DFT results

Cr3GaB4 (Pmmm), +3.6% biaxial strain in the (001) plane, other dimensions held; PBE+rVV10L; density of states within about 0.2 eV of the Fermi level: 0.623 states/eV per atom; energy relative to the unstrained cell: 39.65 meV/atom; mean in-plane stress, positive in tension: 18.72 GPa
ScGaO<sub>3</sub> (R-3c, #167); DFT-r2SCAN; calculated band gap: 3.92 eV
rock-salt YN (Fm-3m); MACE-MPA-0 (machine-learned potential); volume: 14.8 Å³ per atom [lab value: volume = 14.65 Å³/atom (diffraction)]
CoNi (Fd-3m); DFT-PBEsol; density of states within about 0.4 eV of the Fermi level: 1.199 states/eV per atom; spin polarisation near the Fermi level: -63.95 %; largest spin moment on one atom: 1.598 μB; energy relative to the R-3m order: -0.282 meV/atom [lab value: CoNi (alloy, Fm-3m): ordered moment = 1.8 μB (for Co, neutron diffuse scattering)]
AlNaTe<sub>2</sub> (I4/mcm, #140), +3% [100] uniaxial strain; HSEsol; calculated smallest direct gap: 1.988 eV
zircon-type LuVO4 (I41/amd), +4.5% uniaxial strain along [001]; DFT-r2SCAN; lowest optical phonon at the zone centre (negative if imaginary): 87.95 cm⁻¹
α-NaMnO2 (C2/m); DFT-PBE (remark: not the ground state); lowest optical phonon at the zone centre (negative if imaginary): 148.9 cm⁻¹
SnK<sub>2</sub>GeBr<sub>6</sub> (Pm, #6); PET-MAD-S 1.6 (machine-learned potential); formation energy: -1.35 eV per atom
Cr<sub>5</sub>Te<sub>8</sub> (P-3m1, #164); DFT-PBE; density of states within about 0.4 eV of the Fermi level: 0.435 states/eV per atom; spin polarisation near the Fermi level: 66.01 %; largest spin moment on one atom: 2.893 μB
cubic TiLaO<sub>3</sub> (Pm-3m, #221); DFT-PBE; volume: 12.4 Å³ per atom [lab value: volume = 12.05 Å³/atom (diffraction)]
Ta<sub>3</sub>HfC<sub>4</sub> (C2/m, #12); DFT (LDA) (remark: doubtful: it includes the strain energy of another functional's geometry); formation energy: -0.82 eV per atom
TiCo6Ge6 (P6/mmm); TPSS; density of states within about 0.4 eV of the Fermi level: 0.722 states/eV per atom
Ga<sub>2</sub>Ca<sub>3</sub>O<sub>5</sub>Cl<sub>2</sub> (I4/mmm, #139), +2% [110] uniaxial strain; PBE+D3(BJ); volume: 14.3 Å³ per atom
Al<sub>8</sub>Co<sub>2</sub>CdCa (Cmmm, #65); DFT-PBE; formation energy: -0.28 eV per atom
NbYO<sub>4</sub> (P4/nbm, #125); DFT-PBE; calculated band gap: 3.55 eV [lab value: NbYO4 (C2/c): optical gap = 4.1 eV (absorbance spectrum)]
TiO<sub>2</sub> (Pca2<sub>1</sub>, #29), pressurized to 7.5 GPa; DFT-PBEsol; density: 4.934 g/cm³; mean distance to the nearest neighbour: 1.902 Å; shortest distance from Ti to another atom: 1.863 Å [lab value: TiO2 (rutile, P42/mnm) at ambient pressure: density = 4.245 g/cm³]
SnHfSi<sub>2</sub>O<sub>8</sub> (I-4m2, #119); SevenNet-0+D3(BJ) (machine-learned potential); shear modulus (Hill average): 95.20 GPa; Young's modulus (Hill average): 248.1 GPa; elastic constant C11: 380.8 GPa; elastic constant C12: 68.00 GPa; elastic constant C13: 142.7 GPa; elastic constant C33: 442.8 GPa
monoclinic ZrO<sub>2</sub> (P2<sub>1</sub>/c, #14), under biaxial strain of +0.75% in the (001) plane; SevenNet-l3i5 (machine-learned potential); volume: 12.3 Å³ per atom [lab value: unstrained ZrO2 (P21/c): volume = 11.74 Å³/atom (diffraction)]
Mo<sub>4</sub>SSe<sub>3</sub>Te<sub>4</sub> (Pm, #6), -0.8% [010] uniaxial strain; rev-vdW-DF2; volume: 22.6 Å³ per atom
In2GaAlO6 (R3), +2.25% shear strain between [1-100] and [0001]; DFT-PBE; mean distance to the nearest neighbour: 1.972 Å; shortest distance from O to its first shell of neighbours: 1.897 Å; longest distance from O to its first shell of neighbours: 2.309 Å
In2Ga5As2Sb5 (Cm); PBE+D4; formation energy: -0.11 eV per atom
GeSi<sub>2</sub>C<sub>2</sub> (R3m, #160), pressurized to 1.5 GPa; rev-vdW-DF2; volume: 12.5 Å³ per atom
TiHfSr<sub>3</sub>O<sub>7</sub> (I4mm, #107), under biaxial strain of +2% in the (110) plane; PET-OMAD-S (machine-learned potential); energy relative to the unstrained cell: 8.822 meV/atom; mean in-plane stress, positive in tension: 5.005 GPa
rock-salt MgSe (Fm-3m); DFT-r2SCAN; calculated band gap: 2.45 eV [lab value: MgSe (zincblende, F-43m): band gap = 4.0 eV]